Simulation summary

Q: What does PET-OMAD-S (machine-learned potential) give for tetragonal ordered Sn0.25Si0.75S2 in P-4, tetragonal?
A: The average κL at 300 K is 3.094 W/m-K, the lattice thermal conductivity perpendicular to the c axis at 300 K is 3.270 W/m-K, the κL,c(300 K) is 2.740 W/m-K and the direction-averaged lattice contribution to the thermal conductivity at 300 K with every element isotopically pure is 3.126 W/m-K.

Q: What does PBEsol give for rhombohedral ordered In0.5Al0.5N in R-3m, rhombohedral (+1.2% (0001) biaxial strain) (remark: doubtful)?
A: The average κL at 300 K is 9.889 W/m-K, the lattice thermal conductivity perpendicular to the c axis at 300 K is 9.475 W/m-K, the κL,c(300 K) is 10.72 W/m-K and the direction-averaged lattice contribution to the thermal conductivity at 300 K with every element isotopically pure is 9.897 W/m-K.

Q: What does PET-OMAD-S (machine-learned potential) give for trigonal Y2CN2O2 in P-3m1, trigonal?
A: The average κL at 300 K is 8.401 W/m-K, the lattice thermal conductivity perpendicular to the c axis at 300 K is 9.729 W/m-K, the κL,c(300 K) is 5.746 W/m-K and the direction-averaged lattice contribution to the thermal conductivity at 300 K with every element isotopically pure is 8.405 W/m-K.

Task: estimate the r2SCAN result for rhombohedral ordered Mg0.6Zn0.4O in R-3m, rhombohedral (2 GPa).
Answer: average κL at 300 K 12.05 W/m-K, lattice thermal conductivity perpendicular to the c axis at 300 K 14.11 W/m-K, κL,c(300 K) 7.947 W/m-K and direction-averaged lattice contribution to the thermal conductivity at 300 K with every element isotopically pure 12.46 W/m-K

Q: What does PET-MAD-S 1.6 (machine-learned potential) give for tetragonal Al3NP2 in P-4m2, tetragonal (+1.5% uniaxial deformation along [001])?
A: The average κL at 300 K is 40.13 W/m-K, the lattice thermal conductivity perpendicular to the c axis at 300 K is 44.49 W/m-K, the κL,c(300 K) is 31.41 W/m-K and the direction-averaged lattice contribution to the thermal conductivity at 300 K with every element isotopically pure is 40.14 W/m-K.

Task: estimate the PET-OMAD-S (machine-learned potential) result for tetragonal CuBiSeO in P4/nmm, tetragonal (3 GPa).
Answer: average κL at 300 K 2.164 W/m-K, lattice thermal conductivity perpendicular to the c axis at 300 K 2.710 W/m-K, κL,c(300 K) 1.073 W/m-K and direction-averaged lattice contribution to the thermal conductivity at 300 K with every element isotopically pure 2.168 W/m-K
Experiment gives CuBiSeO (P4/nmm) a thermal conductivity of 0.52 W/(m K) (298 K, lattice part, undoped) and a thermal conductivity of 1.02 W/(m K) (undoped, literature value). Experiment gives CuBiSeO (P4/nmm) at ambient pressure a thermal conductivity of 1.3 W/(m K) (polycrystal, 97.5% dense, 295 K, less the electrons' part, laser flash with Debye-model heat capacity).

Task: estimate the PET-MAD-S 1.6 (machine-learned potential) result for NaCl-type GaN (+1% uniaxial deformation along [001]).
Answer: average κL at 300 K 11.02 W/m-K, lattice thermal conductivity perpendicular to the c axis at 300 K 11.18 W/m-K, κL,c(300 K) 10.70 W/m-K and direction-averaged lattice contribution to the thermal conductivity at 300 K with every element isotopically pure 11.08 W/m-K
Experiment gives GaN (P63mc) a thermal conductivity of 2 W/(cm K) (single crystal, 1e+18 carriers per cm³, in the basal plane, 298 K, n-type, laser flash). Experiment gives unstrained GaN (P63mc) a thermal conductivity of 2 W/(cm K) (approximate) and a thermal conductivity of 200 W/(m K) (along c).

Q: What does r2SCAN give for cubic GeC7 in P-43m, cubic?
A: The average κL at 300 K is 128.8 W/m-K and the direction-averaged lattice contribution to the thermal conductivity at 300 K with every element isotopically pure is 160.4 W/m-K.

Q: What does PET-MAD-S 1.6 (machine-learned potential) give for tetragonal AlIn2As2Sb in I-4m2, tetragonal (4.5 GPa)?
A: The average κL at 300 K is 8.796 W/m-K, the lattice thermal conductivity perpendicular to the c axis at 300 K is 10.14 W/m-K and the direction-averaged lattice contribution to the thermal conductivity at 300 K with every element isotopically pure is 8.818 W/m-K.

Task: estimate the r2SCAN result for α-AlNaO2.
Answer: average κL at 300 K 22.88 W/m-K, lattice thermal conductivity perpendicular to the c axis at 300 K 27.93 W/m-K, κL,c(300 K) 12.77 W/m-K and direction-averaged lattice contribution to the thermal conductivity at 300 K with every element isotopically pure 22.90 W/m-K

Q: What does PET-MAD-S 1.6 (machine-learned potential) give for tetragonal CdCu2GeSe4?
A: The average κL at 300 K is 3.816 W/m-K, the lattice thermal conductivity perpendicular to the c axis at 300 K is 3.866 W/m-K, the κL,c(300 K) is 3.716 W/m-K and the direction-averaged lattice contribution to the thermal conductivity at 300 K with every element isotopically pure is 3.856 W/m-K.

Q: What does PBEsol give for rhombohedral MgCN2 in R-3m, rhombohedral (+1% uniaxial deformation along [0001]) (remark: doubtful)?
A: The average κL at 300 K is 24.07 W/m-K and the κL,c(300 K) is 27.94 W/m-K.

Q: What does PET-MAD-S 1.6+D3(BJ) (machine-learned potential) give for tetragonal MgS in P42/mnm, tetragonal (-2% (110) biaxial strain)?
A: The average κL at 300 K is 14.76 W/m-K, the lattice thermal conductivity perpendicular to the c axis at 300 K is 13.33 W/m-K, the κL,c(300 K) is 17.62 W/m-K and the direction-averaged lattice contribution to the thermal conductivity at 300 K with every element isotopically pure is 15.12 W/m-K.

Q: What does PET-MAD-S 1.6 (machine-learned potential) give for orthorhombic AlIn2ScN4 in Amm2, orthorhombic (4 GPa)?
A: The average κL at 300 K is 63.07 W/m-K and the direction-averaged lattice contribution to the thermal conductivity at 300 K with every element isotopically pure is 63.50 W/m-K.

Q: What does PET-OMat-S (machine-learned potential) give for orthorhombic Al3BP3As in Pmm2, orthorhombic (+0.5% (001) biaxial strain)?
A: The average κL at 300 K is 28.09 W/m-K and the direction-averaged lattice contribution to the thermal conductivity at 300 K with every element isotopically pure is 28.18 W/m-K.

Task: estimate the PET-MAD-S 1.6 (machine-learned potential) result for tetragonal SiSe2 in I-42d, tetragonal.
Answer: average κL at 300 K 6.774 W/m-K, lattice thermal conductivity perpendicular to the c axis at 300 K 6.197 W/m-K, κL,c(300 K) 7.927 W/m-K and direction-averaged lattice contribution to the thermal conductivity at 300 K with every element isotopically pure 7.112 W/m-K